| formula | symmetry | case | observed | functional | remark | result |
|---|---|---|---|---|---|---|
| Ga3NPSb | P1 | - | - | r²SCAN | - | DOS within ~0.4 eV of EF 0.097 states/eV per atom |
| Cs2KRbCa4Sb4 | I4mm | -1.5% uniaxial strain along [100], other dimensions held | - | HSE06 | - | calculated bandgap 2.16 eV |
| VZr2S3Se3 | P3m1, trigonal | - | - | TASK | - | net magnetic moment μ 0.11 Bohr magnetons per atom |
| Sc4Ir2Au | R-3m, rhombohedral | - | - | r²SCAN | - | resistivity ρ at 300 K 18.2 micro-ohm cm |
| fluorite-type NiSi2 | - | -2.25% biaxial strain parallel to (110) | unstrained NiSi2 (Fm-3m): plasma energy 4.6 eV (Drude fit to optical constants) | r2SCAN+rVV10 | - | DOS within ~0.2 eV of EF 0.268 states/eV per atom; ⟨vF⟩ 6.387 10⁵ m/s; unscreened plasma energy averaged over polarisation directions 5.412 eV; direction-averaged ρλ 13.59 10⁻¹⁶ Ω m²; total energy per atom referenced to zero strain 12.51 meV/atom; average in-plane stress (tensile positive) -6.550 GPa |
| Cd3Hg2Se2Te3 | R3m, rhombohedral | - | - | r²SCAN | doubtful: the gap is so narrow that the bands may be crossed or inverted | calculated minimum direct energy gap 0.067 eV |
| HfMo | Cmme, orthorhombic | - | - | PBEsol+DMFT | - | largest lasting magnetic moment of any d shell in the paramagnetic regime 0.082 μ_B; maximum instantaneous local moment of a d shell 1.764 μ_B; quasiparticle mass enhancement factor m*/mb 1.046 |
| 1T-VS2 | P-3m1 | - | - | optB88-vdW | - | net magnetic moment μ 0.20 Bohr magnetons per atom |
| K3Na3SbAs2H3 | R3 | - | - | SOGGA | doubtful | average high-frequency dielectric constant 5.911; polarization-averaged long-wavelength refractive index 2.431 |
| ZrCoSi | P4/nmm, tetragonal | - | - | PBEsol+DMFT | - | largest lasting magnetic moment of any d shell in the paramagnetic regime 0.171 μ_B; maximum instantaneous local moment of a d shell 1.393 μ_B; quasiparticle mass enhancement factor m*/mb 1.170 |
| RbBrF6 | R-3m, rhombohedral | +3% (10-10) biaxial strain, out-of-plane dimension fixed | - | PBEsol | - | total energy per atom referenced to zero strain 2.610 meV/atom; average in-plane stress (tensile positive) 0.738 GPa |
| YGaCO | R-3m | -4.5% uniaxial strain along [1-100] | - | DD-r2SCANH | - | calculated bandgap 1.42 eV |
| La7In | Fm-3m, cubic | +4.5% strain along [110], no Poisson relaxation | - | HISS | - | calculated bandgap 0.00 eV |
| BaZnO2 | R-3m, rhombohedral | under 2 GPa | BaZnO2 (P3121) at ambient pressure: volume 16.84 Å³/atom (diffraction) | PET-OMAD-S (machine-learned potential) | - | atomic volume 21.1 Å³ per atom |
| HfNb2CN2 | Immm | on the lattice of HfZr2CN2 | - | r2SCAN+SOC | - | DOS within ~0.2 eV of EF 0.315 states/eV per atom |
| CaCo2O6 | P-31m | +2.25% uniaxial strain along [11-20] | - | PBEsol | - | atomic volume 11.2 Å³ per atom |
| MgHg2Cl6 | C2/m, monoclinic | - | - | PET-OMat-S+D3(BJ) (machine-learned potential) | - | ΔEf -1.25 eV atom⁻¹ |
| Ti3NbZn2 | P4/mmm, tetragonal | - | - | PET-OMat-S (machine-learned potential) | - | ΔEf -0.13 eV atom⁻¹ |
| MgSc2SnN4 | I-42m | - | - | HSE06 | - | minimum optical phonon frequency ω_min at the Γ point (imaginary modes negative) 198.6 cm-1 |
| La2Cu2GeSn | P-6m2 | - | - | r²SCAN | - | lattice parameter along the a axis 4.435 Å; c-axis lattice parameter 8.330 Å; density ρ 6.977 g/cc; ⟨dNN⟩ 2.789 Å |
| MgZnSe2 | R-3m, rhombohedral | -3.6% biaxial strain parallel to (10-10) | - | LDA | - | atomic volume 18.2 Å³ per atom |
| In2Al2PSb3 | P-4m2, tetragonal | - | - | r²SCAN | - | conduction-band effective mass 0.08 mₑ |
| wurtzite MgSe | - | +3.6% biaxial strain parallel to (11-20) | - | r²SCAN | - | total energy per atom referenced to zero strain 16.45 meV/atom; average in-plane stress (tensile positive) 2.852 GPa |
| CaZnGe | P6_3mc, hexagonal | under 0.5 GPa | - | SevenNet-l3i5 (machine-learned potential) | doubtful: it relaxed to a cell whose proportions differ from the given one's by over 8% | minimum optical phonon frequency ω_min at the Γ point (imaginary modes negative) 46.97 cm-1 |